Computed values

## Ge3SiC2 in P3m1
rVV10 results
volume: 16.1 Å³ per atom

## orthorhombic VTa3P4 in Pmm2
DFT (LDA) results
density of states within about 0.2 eV of the Fermi level: 0.200 states/eV per atom

## cubic Na2TaNbO6 in Fm-3m
DFT-PBE results
remark: doubtful
mean electron effective mass: 0.41 electron masses

## ZrMo2O8, sheet, +1% biaxial strain in its plane
DFT-PBE results
ionization potential: 8.76 eV

## monoclinic Hf2ZrTiO8 in P2, [001] axis strained by +1.6%, remaining dimensions unchanged
DFT-PBEsol results
computed band gap: 3.00 eV

## rhombohedral Ga2O3 in R-3, lattice fixed to that of Al2O3
DFT-PBE results
computed smallest direct gap: 3.759 eV
expt.: unstrained Ga2O3 (β, C2/m): smallest direct gap = 4.9 eV (ARPES)

## CuAu-ordered CuInS2 in P-4m2, +2% uniaxial strain along [100]
PET-OMAD-S (machine-learned potential) results
lowest optical phonon at the zone centre (negative if imaginary): 62.74 cm⁻¹

## PbBiInTe4 in I-4m2
AM05 results
remark: doubtful: it includes the strain energy of another functional's geometry
formation energy: -0.14 eV per atom

## NbMo3S8 in Pmm2, +4.5% shear strain between [100] and [001]
GFN1-xTB (tight binding) results
remark: doubtful: it relaxed to a cell whose proportions differ from the given one's by over 8%
density of states within about 0.4 eV of the Fermi level: 0.313 states/eV per atom
energy relative to the unstrained cell: 5.548 meV/atom
shear stress: 2.283 GPa

## rhombohedral Sb2Te3 in R-3m, (0001) biaxial strain, ε = -4.5%
DFT (LDA) results
remark: without LO-TO splitting
highest zone-center phonon frequency: 182 cm⁻¹
expt.: unstrained Sb2Te3 (rhombohedral layered tetradymite type, R-3m): highest zone-centre phonon = 165.3 cm⁻¹ (single crystal, 300 K, Raman spectroscopy)

## tetragonal PbTi2HfO6 in P4/mmm
DFT-PBEsol results
net magnetic moment: 0.01 μB per atom

## HfMoN2 in P-3m1
DFT-PBE results
remark: doubtful: it includes the strain energy of another functional's geometry
formation energy: -0.85 eV per atom

## PtAu in P4/mmm, +1% biaxial strain in the (110) plane, other dimensions held
EAM (force field) results
energy relative to the unstrained cell: 5.368 meV/atom
mean in-plane stress, positive in tension: 4.005 GPa

## LaTe3, two-dimensional crystal
DFT-PBE results
remark: doubtful
density of states within about 0.2 eV of the Fermi level: 0.236 states/eV per atom

## cubic BaSrTi2O6 in Fm-3m, (111) biaxial strain, ε = +0.75%
rigid-ion Morse (force field) results
energy relative to the unstrained cell: 1.621 meV/atom
mean in-plane stress, positive in tension: 2.743 GPa

## monoclinic MnZnSb2O7 in C2
DFT-PBE results
volume: 15.0 Å³ per atom

## tetragonal LaCo2As2 in I4/mmm
DFT (LDA) results
net magnetic moment: 0.31 μB per atom
expt.: net moment = 0.176 μB/atom (with 1.98 Co atoms per formula unit, at 10 K, from the magnetisation in a field, on a polycrystal)

## monoclinic Mg2GeSiN4 in Pc, +1.2% strain applied along the [100] axis
DFT-PBE results
mean electron effective mass: 0.29 electron masses

## monoclinic PaOBr3 in C2/m, sheared by +1.2% between the [100] and [010] axes
r²SCAN+D3(BJ) results
mean distance to the nearest neighbour: 2.526 Å
shortest distance from Pa to its first shell of neighbours: 2.182 Å
longest distance from Pa to its first shell of neighbours: 2.325 Å

## stishovite (SiO2), at a pressure of 9 GPa
rigid-ion Morse (force field) results
enthalpy relative to the P3121 structure: 66.80 meV/atom

## monoclinic ZrTi3O8 in Cm, +2% strain applied along the [100] axis
DFT-PBEsol results
volume: 12.1 Å³ per atom

## tetragonal Na3Cl2F in I4/mmm, lattice fixed to that of Ag3Cl2F
DFT-PBEsol results
remark: without LO-TO splitting
highest zone-center phonon frequency: 307 cm⁻¹

## monoclinic Ge3Hf3N8 in C2
DFT-PBE results
mean electron effective mass: 0.63 electron masses

## cubic BaZrO3, [111] axis strained by +2.4%, remaining dimensions unchanged
PBE0@PBE results
computed smallest direct gap: 5.885 eV
expt.: unstrained BaZrO3 (cubic perovskite, Pm-3m): smallest direct gap = 4.89 eV (UV-visible transmittance)

## SrCaHf2O6 in P4/mmm
DFT-r2SCAN results
remark: doubtful: it includes the strain energy of another functional's geometry
formation energy: -3.65 eV per atom

## zinc-blende GaAs in F-43m, (001) biaxial strain, ε = -1.5%
Tersoff (force field) results
energy relative to the unstrained cell: 4.425 meV/atom
mean in-plane stress, positive in tension: -2.139 GPa

## GdScTe2 in R-3m, +0.8% uniaxial strain along [1-100]
DFT-PBEsol results
mean Fermi velocity: 2.989 10⁵ m/s
largest spin moment on one atom: 6.674 μB
energy relative to the unstrained cell: 0.174 meV/atom
uniaxial stress, positive in tension: 0.324 GPa

## orthorhombic Li2PdO2 in Immm
DFT-PBEsol results
density: 4.934 g/cm³
mean distance to the nearest neighbour: 1.947 Å
lattice constant a: 2.997 Å
lattice constant b: 3.760 Å
lattice constant c: 9.097 Å
mean distance from the Li site to its 2 nearest neighbours: 1.926 Å
expt.: density = 4.85 g/cm³ (Li2CuO2 type, single crystal, X-ray density, single-crystal X-ray diffraction), a = 2.975, b = 3.74, c = 9.354 Å (diffraction, on the paper's own axes)

## cubic Ba2ZrTiO6 in Fm-3m, +1% strain applied along the [001] axis
DFT-HSE06 results
computed band gap: 3.91 eV
expt.: unstrained Ba2ZrTiO6 (alloy, Pm-3m): band gap = 3.3 eV (diffuse reflectance)

## NbWS2Se2, two-dimensional crystal, isotropic in-plane strain of +1.5%
DFT-PBEsol results
mean distance to the nearest neighbour: 2.459 Å
height between the outermost atoms: 3.206 Å
shortest distance from W to its first shell of neighbours: 2.403 Å
longest distance from W to its first shell of neighbours: 2.549 Å

## BeTeO4 in I-4
MACE-MPA-0 (machine-learned potential) results
lowest optical phonon at the zone centre (negative if imaginary): 164.6 cm⁻¹

## trigonal MoVSSe3 in P3m1, (0001) biaxial strain, ε = -2%
r²SCAN+rVV10 results
net magnetic moment: 0.15 μB per atom